ordered Mg₀.₂₅Zn₀.₇₅Te (R3m) by r²SCAN → volume per atom 29.8 Å^3/atom
γ-MoC by r²SCAN → volume per atom 10.4 Å^3/atom
Cs2LiCdF6 (I4/mmm) by HISS (remark: doubtful: it relaxed to a cell whose proportions differ from the given one's by over 8%) → volume per atom 17.2 Å^3/atom
ScPdIn₅ (P4/mmm) by optB88-vdW → volume per atom 23.3 Å^3/atom
Ba₂LaBiO₆ (Fm3̄m) by vdW-DF2 → volume per atom 18.7 Å^3/atom
HfGeO₄ (I4₁/a), +1.2% axial strain in the [100] direction by r²SCAN → volume per atom 10.4 Å^3/atom; vs experiment: unstrained HfGeO4 (I41/a): volume 10.34 Å³/atom (diffraction)
HfTiS₃Se (Cm) by HSE06+D3(BJ) → volume per atom 20.3 Å^3/atom
In₄GaP₃Sb₂ (R3m), +1.6% equibiaxial strain in (112̄0) by GGA-PBEsol → volume per atom 28.3 Å^3/atom
CaFe2O4-type SrIn₂O₄, -0.8% equibiaxial strain in (001) by GGA-PBEsol → volume per atom 13.1 Å^3/atom; vs experiment: unstrained SrIn2O4 (Pnma): volume 13.10 Å³/atom (diffraction)
CaAuCu (Imm2) by OFR2 → volume per atom 19.7 Å^3/atom
Ag₂B (P6₃/mmc) by SCAN → volume per atom 14.0 Å^3/atom
LaYSbTe (R3m) by HSE → volume per atom 31.7 Å^3/atom
Mg₄IrPdGe₂ (P6̄m2) by r²SCAN → volume per atom 17.5 Å^3/atom
Zr₅Ag (P4/mmm) by r²SCAN → volume per atom 22.2 Å^3/atom
Nb₃C₂ (P3̄m1) by PET-MAD-S 1.6 (machine-learned potential) → volume per atom 13.1 Å^3/atom
ScRh2Si2 (I4/mmm) by vdW-DF2 → volume per atom 16.6 Å^3/atom
Ba₂Ag₆AlGa₃ (P6̄m2) by HSE → volume per atom 22.5 Å^3/atom
BaCa4Cd (P4/mmm), +3% biaxial strain in the (001) plane by MS-B86bl → volume per atom 44.3 Å^3/atom
MgAuZn₂ (I4̄m2) by SOGGA11 → volume per atom 16.8 Å^3/atom
TiMo2TaSi4 (Pmm2), +3% uniaxial strain along [010] by GGA-PBEsol → volume per atom 14.8 Å^3/atom
L12 PtNi3 (Pm-3m) by r2SCAN+rVV10 → volume per atom 11.8 Å^3/atom
SrH2PbO2Br2 (Cm) by rMS-RPBEl → volume per atom 21.2 Å^3/atom
ordered RuAl₀.₇₅In₂.₂₅ (P1), +1.2% equibiaxial strain in (001) by GGA-PBEsol → volume per atom 21.0 Å^3/atom
MgCu₂SnTeSe₃ (Cm) by MACE-MPA-0 (machine-learned potential) → volume per atom 26.1 Å^3/atom